Calculated properties

When Cu4Mn4PAs3 (Amm2) is calculated with PBEsol (remark: not the ground state), the ΔEf is -0.05 eV atom⁻¹.

When Sc3GaAl2N6 (P3m1) is calculated with PBEsol (remark: doubtful), the directional harmonic mean hole mass ⟨1/mh*⟩⁻¹ is 0.727 m0.

We ran PBE on Ta7TiC8 (Pmmm) and found that its mean atomic volume is 11.1 Å3/atom.

We ran PBE on SnIBr (tin(II) bromide iodide) (P4/nmm) and found that its mean atomic volume is 36.7 Å3/atom.

When Cr3Si (trichromium silicide) (Pm-3n) is calculated with MACE-MPA-0 (machine-learned potential) (remark: without LO-TO splitting), the highest Γ-point phonon frequency is 351 cm⁻¹.

When cubic MgTi2O4 (-2.4% biaxial strain in the (001) plane, other dimensions held) is calculated with PBEsol, the DOS near EF (about ±0.4 eV) is 0.530 states/eV per atom, the E(ε) − E(0) is 16.76 meV/atom and the mean in-plane stress σ∥ (positive = tensile) is -10.52 GPa.

When Si2GeO6 (C2) is calculated with r2SCAN (remark: doubtful), the directional harmonic mean hole mass ⟨1/mh*⟩⁻¹ is 3.445 m0.

When TiNi4Al (F-43m) is calculated with MACE-MPA-0 (machine-learned potential) (remark: without LO-TO splitting), the highest Γ-point phonon frequency is 374 cm⁻¹.

We ran rigid-ion Morse (force field) on Ba2ZrTiO6 (P4mm) (+3% biaxial strain in the (110) plane) (remark: doubtful) and found that its mean atomic volume is 14.4 Å3/atom.

When Y3Sc2InN6 (Cm) (+4.5% shear strain between [100] and [010]) is calculated with r2SCAN, the calculated smallest direct gap is 1.345 eV.

We ran PBEsol on R8 silicon and found that its energy relative to the diamond cubic phase is 115.3 meV/atom.

We ran RPBE on TiWO5 (Amm2) (-3.6% biaxial strain in the (001) plane, other dimensions held) and found that its DOS near EF (about ±0.2 eV) is 0.090 states/eV per atom.

We ran r2SCAN on TiHfC2 (P4/mmm) and found that its mean atomic volume is 11.5 Å3/atom.

When Nb4Cr2Zn7 (R-3m) is calculated with PBE, the lattice constant a is 4.968 angstrom and the unit-cell edge length c is 26.96 angstrom.

We ran r2SCAN+rVV10 on SiSSe (P3m1) (on the lattice of GeSSe) and found that its calculated Eg is 1.05 eV.

We ran r2SCAN+rVV10 on Na2TaNbO6 (C2) and found that its conduction-band effective mass is 2.66 m0.

We ran optB88-vdW on Hg5Se4Te (I-4m2) (+0.5% uniaxial strain along [100]) and found that its E(ε) − E(0) is 0.074 meV/atom and its uniaxial normal stress (compression negative) is 0.152 GPa.

When TlFePO4 (C2/c) is calculated with PBE+U, the mean atomic volume is 16.2 Å3/atom.

When VWO5 (Pmn21) (-2.4% biaxial strain in the (001) plane) is calculated with PBEsol, the mean atomic volume is 12.3 Å3/atom.

When Hf2Ti3VN6 (Cm) (+0.5% uniaxial strain along [001]) is calculated with PBEsol, the mean atomic volume is 10.0 Å3/atom.

When beta-tridymite SiO2 (P63/mmc) (-0.8% uniaxial strain along [0001]) is calculated with RPBE, the E(ε) − E(0) is 0.702 meV/atom and the uniaxial normal stress (compression negative) is -1.558 GPa.

When VWN2 (R-3m) (on the lattice of ZrWN2) is calculated with AM05, the DOS near EF (about ±0.2 eV) is 0.968 states/eV per atom, the mean Fermi speed is 3.187 10⁵ m/s, the spin polarization around the Fermi energy is 47.09 % and the maximum local spin moment is 1.517 Bohr magnetons.

We ran r2SCAN+rVV10 on orthorhombic magnesium germanium nitride and found that its conduction-band effective mass is 0.26 m0.

When zinc-blende aluminum arsenide (F-43m) (-2.4% uniaxial strain along [001]) is calculated with PBE (remark: without LO-TO splitting), the highest Γ-point phonon frequency is 350 cm⁻¹. As measured, unstrained AlAs (zinc blende, F-43m) has a highest zone-centre phonon of 363 cm⁻¹ (Raman).